Calculated properties

| crystal | symmetry | case | theory | remark | net magnetic moment μ [μ_B/atom] | experiment |
|---|---|---|---|---|---|---|
| triiron nitride | P6_322 | - | PBEsol | - | 1.4 | saturation moment per atom = 1.49 μB (ε, 298 K) |
| CoNiHg2 | P4/mmm | - | PBEsol+SOC | not the ground state | 0.3 | - |
| V3CrB8 | P6/mmm | - | r²SCAN | - | 0.1 | - |
| Ni5Pb | R32 | - | AM05 | - | 0.1 | - |
| Mn2CoAl | F-43m | uniaxial [001] strain of +0.5% | PBEsol | doubtful | 0.5 | unstrained Mn2CoAl (F-43m): saturation moment per atom = 0.5 μB (polycrystal, 5 K, SQUID magnetometry) |
| Ti5MoN6 | P-62m | - | BEEF-vdW | - | 0.2 | - |
| Rh2Cu3 | I4/mmm | 8 GPa | HISS | doubtful: it relaxed to a cell whose proportions differ from the given one's by over 8% | 0.5 | - |
| titanium monoarsenide | P-6m2 | under biaxial strain of -2% in the (0001) plane | TPSS | - | 0.4 | - |
| Hf2TiMnAl3 | P6mm | -1% uniaxial strain along [11-20] | r2SCAN+rVV10 | doubtful | 0.3 | - |
| CrIr3 | Pm-3m | - | r²SCAN | - | 0.3 | - |
| MgV2F6 | C2/m | - | r2SCAN+D3(BJ) | not the ground state | 0.7 | - |
| BaIrPdO6 | P312 | -2.4% biaxial strain in the (0001) plane | r2SCAN+SOC | - | 0.3 | - |